revPBE run on chalcopyrite AgGaSe2 finished: average volume per atom = 26.5 Å³ per atom; vs measured: volume 24.42 Å³/atom (diffraction)
revPBE+D3 run on Ba2BiInS5 (barium bismuth indium sulfide) (No. 36) finished: average volume per atom = 26.6 Å³ per atom; vs measured: volume 27.36 Å³/atom (293 K, diffraction)
r²SCANh run on zinc-blende GaP (F-43m) finished: ε_∞ = 8.89; vs measured: electronic permittivity 9.11
B3LYP run on CsIO3 (No. 160) finished: theoretical band gap = 4.98 eV; vs measured: band gap 4.2 eV (powder)
vdW-DF2 run on Mo2BC (Cmcm) finished: average volume per atom = 11.0 Å³ per atom
rev-vdW-DF2 run on Ca2CuO3 (calcium copper oxide) (No. 71) finished: average volume per atom = 12.4 Å³ per atom; vs measured: volume 12.56 Å³/atom (diffraction)
PBE0 run on LaIr3 (R-3m) finished: formation energy per atom = -0.60 eV/atom
HSE06+D3 run on RbPSe6 (No. 29) finished: average volume per atom = 27.1 Å³ per atom; vs measured: volume 28.92 Å³/atom (293 K, diffraction)